Calculated properties

When B at the C position in LaCO (space group C2/m) (1 in every 8 substituted) is calculated with PBEsol, the a-axis lattice constant is 7.004 Å, the b lattice parameter is 3.984 Å, the c is 7.259 Å, the mean dopant–nearest-neighbour distance is 1.374 Å and the per-atom volume change ΔV/V_0 is 0.294 %.
We ran r2SCAN on Sr at the La position (next to 8 Ge and 4 Pt) in lanthanum platinum germanide (La₂PtGe₃) (space group Pmm2) (1 in every 8 substituted) and found that its a-axis lattice constant is 4.336 Å, its b lattice parameter is 4.421 Å, its c is 7.332 Å, its average distance from the dopant site to its 12 nearest neighbors is 3.330 Å and its per-atom volume change ΔV/V_0 is 0.532 %.
When S at the B position in manganese iron boride (Mn₂FeB₂) (space group P4/mbm) (dopant: S, 25%) is calculated with r2SCAN, the a-axis lattice constant is 5.649 Å, the c is 3.131 Å, the mean dopant–nearest-neighbour distance is 2.069 Å and the per-atom volume change ΔV/V_0 is 11.90 %.
We ran r2SCAN on lead cadmium tin selenide (PbCdSn₂Se₄) (space group Cccm) and found that its a-axis lattice constant is 8.498 Å, its b lattice parameter is 11.89 Å, its c is 8.494 Å, its mass density is 6.758 g/cc, its ⟨d_NN⟩ is 2.914 Å and its average nearest-neighbor distance around Cd (CN = 6) is 2.946 Å.
When Au₄In intermetallic (space group I4/m) is calculated with r2SCAN, the a-axis lattice constant is 6.620 Å, the c is 4.151 Å, the mass density is 16.48 g/cc, the ⟨d_NN⟩ is 2.920 Å and the minimum nearest-neighbour distance is 2.917 Å.
When Sc at the Ta position in A15 Ta₃Au (dopant: Sc, 16.7%) is calculated with r2SCAN, the a-axis lattice constant is 5.234 Å, the average distance from the dopant site to its 14 nearest neighbors is 3.047 Å and the per-atom volume change ΔV/V_0 is 1.349 %.
Measurements on Gd2SiO5 (P21/c) find a = 9.12, b = 7.06, c = 6.73 Å (on the paper's own axes). We ran PBEsol on GSO (gadolinium oxyorthosilicate) and found that its a-axis lattice constant is 9.101 Å, its b lattice parameter is 6.998 Å, its c is 6.718 Å and its conventional-cell β is 107.3 °.
We ran r2SCAN on Au₃In₄ intermetallic (space group I4̄3d) and found that its a-axis lattice constant is 8.479 Å.
We ran r2SCAN on In at the Ca position in CaB₂C₂ (space group I4/mcm) (1 in every 8 substituted) and found that its a-axis lattice constant is 5.343 Å, its c is 7.435 Å, its average distance from the dopant site to its 16 nearest neighbors is 2.780 Å and its per-atom volume change ΔV/V_0 is 0.478 %.
We ran r2SCAN on Ru₃RhAl₄ intermetallic (space group I4/mmm) and found that its a-axis lattice constant is 4.208 Å, its c is 11.95 Å, its mass density is 8.069 g/cc, its ⟨d_NN⟩ is 2.575 Å and its minimum nearest-neighbour distance is 2.573 Å.
We ran r2SCAN on In₅GaP₄Sb₂ (space group Pm) and found that its a-axis lattice constant is 7.426 Å, its b lattice parameter is 4.275 Å and its c is 10.48 Å.
When HgCdSTe (space group R3m) is calculated with r2SCAN, the a-axis lattice constant is 4.423 Å and the c is 21.63 Å.
When Zr at the Nb position (7-fold site) in niobium boride (Nb₂B₃) (space group Cmcm) (dopant: Zr, 25%) is calculated with r2SCAN, the a-axis lattice constant is 3.357 Å, the b lattice parameter is 19.82 Å, the c is 3.144 Å, the average distance from the dopant site to its 7 nearest neighbors is 2.496 Å and the per-atom volume change ΔV/V_0 is 3.666 %.
When RbHS (rubidium hydrosulfide) (space group P2₁/m) is calculated with PBEsol, the a-axis lattice constant is 4.552 Å, the b lattice parameter is 5.044 Å and the c is 6.813 Å.
When Ag substituting for Ni in Ca2Ni6GeC (space group R-3m) (1 in 24) is calculated with r2SCAN, the a-axis lattice constant is 5.350 Å, the c is 17.26 Å, the mean dopant–nearest-neighbour distance is 2.179 Å and the per-atom volume change ΔV/V_0 is 1.695 %.
We ran r2SCAN on P at the Se position in Be₄SeTe₃ (space group P4̄m2) (1 in every 8 substituted) and found that its a-axis lattice constant is 3.909 Å, its c is 11.06 Å, its average distance from the dopant site to its 4 nearest neighbors is 2.160 Å and its per-atom volume change ΔV/V_0 is -0.486 %.
When InAl3B2P6 (space group P1) is calculated with r2SCAN, the a-axis lattice constant is 3.657 Å, the b lattice parameter is 6.181 Å and the c is 9.781 Å.
We ran r2SCAN on Cd₂Zn₄S₃Se₃ (space group P3m1) and found that its a-axis lattice constant is 3.992 Å and its c is 19.98 Å.
We ran PBEsol on Cr substituting for Au in L10 AuCu (space group P4/mmm) (1 in 16) and found that its a-axis lattice constant is 2.817 Å, its c is 3.559 Å, its average distance from the dopant site to its 12 nearest neighbors is 2.693 Å and its per-atom volume change ΔV/V_0 is -0.528 %.
We ran r2SCAN on Ir₅Rh intermetallic (space group Amm2) and found that its a-axis lattice constant is 4.410 Å, its b lattice parameter is 2.726 Å and its c is 14.15 Å.
We ran r2SCAN on Pt on a lattice site in bcc tungsten (1 in every 32 substituted) and found that its a-axis lattice constant is 3.168 Å, its average distance from the dopant site to its 8 nearest neighbors is 2.779 Å and its per-atom volume change ΔV/V_0 is -0.034 %.
When In₇Sn₅ intermetallic (space group Pmm2) is calculated with PBEsol (remark: doubtful: the k-mesh, or the interpolation on it, may be too coarse), the a-axis lattice constant is 3.342 Å, the b lattice parameter is 10.19 Å and the c is 9.163 Å.
When tin silicide (Sn₃Si₂) (space group Imma) is calculated with r2SCAN, the a-axis lattice constant is 4.274 Å, the b lattice parameter is 4.332 Å, the c is 30.84 Å, the mass density is 4.796 g/cc, the ⟨d_NN⟩ is 2.590 Å and the average nearest-neighbor distance around Si (CN = 4) is 2.546 Å.
We ran r2SCAN on Pt₂Au₂Cu₃ intermetallic (space group P1̄) and found that its a-axis lattice constant is 2.793 Å, its b lattice parameter is 6.034 Å and its c is 6.714 Å.
When a (112̄0) surface slab of TiSe (titanium monoselenide) (approximately 8 Å thick) is calculated with PBEsol, the a-axis lattice constant is 5.815 Å, the b lattice parameter is 6.755 Å, the ⟨d_NN⟩ is 2.488 Å and the thickness between the outermost atoms is 7.078 Å.
We ran PBEsol on a sheet of Hf4ZrSTe9 and found that its a-axis lattice constant is 3.853 Å, its b lattice parameter is 16.83 Å and its thickness between the outermost atoms is 3.769 Å.
When Hf3VS2Se6 (space group Cm) is calculated with r2SCAN+D3(BJ), the a-axis lattice constant is 13.67 Å, the b lattice parameter is 3.679 Å, the c is 12.57 Å, the mass density is 6.659 g/cc, the ⟨d_NN⟩ is 2.543 Å and the conventional-cell β is 117.5 °.
We ran r2SCAN on yttrium manganese aluminum germanide (Y₃MnAl₃Ge₂) (space group P6̄2m) (remark: not the ground state) and found that its a-axis lattice constant is 6.953 Å and its c is 4.240 Å.
When Bi at the Sn position in ZrRhSn intermetallic (space group P6̄2c) (1 in every 12 substituted) is calculated with r2SCAN, the a-axis lattice constant is 7.350 Å, the c is 7.357 Å, the average distance from the dopant site to its 4 nearest neighbors is 2.757 Å and the per-atom volume change ΔV/V_0 is 0.657 %.
When PdTl2F6 (space group P-3m1) is calculated with HSE06, the a-axis lattice constant is 6.005 Å.
We ran r2SCAN+rVV10 on Sb at the Se position (site 2 of 2) in Mo₂SSe₂Te (space group R3m) (1 in every 8 substituted) and found that its a-axis lattice constant is 3.327 Å, its c is 39.92 Å, its average distance from the dopant site to its 3 nearest neighbors is 2.751 Å and its per-atom volume change ΔV/V_0 is 1.221 %.
Experiment gives ZrS3 (P21/m) a = 5.124, b = 3.624, c = 8.98 Å (diffraction, on the paper's own axes) and a density of 3.66 g/cm³ (monoclinic, 298 K). We ran r2SCAN+D3(BJ) on ZrS₃ (zirconium trisulfide) (space group P2₁/m) and found that its a-axis lattice constant is 5.135 Å, its b lattice parameter is 3.632 Å, its c is 8.983 Å, its mass density is 3.744 g/cc, its ⟨d_NN⟩ is 2.332 Å and its conventional-cell β is 97.27 °.